GGA-PBEsol run on gamma-germanium(II) telluride finished: calculated smallest direct gap = 0.398 eV
GGA-PBE run on hexagonal indium monoantimonide (InSb) [P6₃mc], at the lattice parameters of GaSb finished: calculated smallest direct gap = 0.522 eV; vs experimental value: unstrained InSb (sphalerite, F-43m): band gap 0.17 eV (300 K, direct)
GW (G₀W₀@PBE) run on cubic gallium(III) antimonide finished: calculated smallest direct gap = 1.074 eV; vs experimental value: band gap 0.72 eV (sphalerite, at Γ)
HSE run on MoTe2, sheet, +1% biaxial strain in its plane finished: calculated smallest direct gap = 1.641 eV
HSE run on orthorhombic GaCuSSe [I2₁2₁2₁] finished: calculated smallest direct gap = 1.486 eV; vs experimental value: GaCuSSe (I-42d): band gap 2.08 eV (experimental value quoted from Samanta)
HSE06@PBE run on AgAsO2 [C2] finished: calculated smallest direct gap = 3.854 eV
GGA-PBE run on monoclinic AlGaSc₂O₆ [Cm], under 2.5 GPa finished: calculated smallest direct gap = 3.882 eV
GGA-PBE run on hexagonal tungsten(IV) sulfide (WS₂) [P6₃/mmc], at the lattice parameters of WSe₂ finished: calculated smallest direct gap = 1.385 eV; vs experimental value: unstrained WS2 (P63/mmc): smallest direct gap 1.98 eV (300 K, A exciton transition energy, exciton binding not added)
HSE06@PBE run on cubic SnCs₄S₄ [P4̄3m] finished: calculated smallest direct gap = 3.484 eV
TPSS run on orthorhombic GeHf₂O₆ [C222] finished: calculated smallest direct gap = 4.963 eV
GGA-PBEsol run on rock salt indium mononitride [Fm3̄m] (remark: doubtful: the gap is so narrow that the bands may be crossed or inverted) finished: calculated smallest direct gap = 0.924 eV; vs experimental value: InN (P63mc): band gap 0.7 eV (photoluminescence)
HSE06@PBE run on Ga3AlAs4 [Amm2], at 1.5 GPa finished: calculated smallest direct gap = 1.605 eV; vs experimental value: Ga0.75Al0.25As (alloy, F-43m): band gap 1.81 eV (film, 300 K, direct, reflectivity)
GW (G₀W₀@PBE) run on trigonal Al₃P₂As [P3m1], +1% strain applied along the [0001] axis finished: calculated smallest direct gap = 2.687 eV
GW (G₀W₀@PBE) run on tetragonal AlLaS₃ [I4̄m2] finished: calculated smallest direct gap = 1.701 eV
HSE run on trigonal Cs₃As₅O₉ [P31m] finished: calculated smallest direct gap = 4.376 eV
WC run on wurtzite AlP [P63mc] finished: calculated smallest direct gap = 2.321 eV; vs experimental value: AlP (F-43m): smallest direct gap 3.62 eV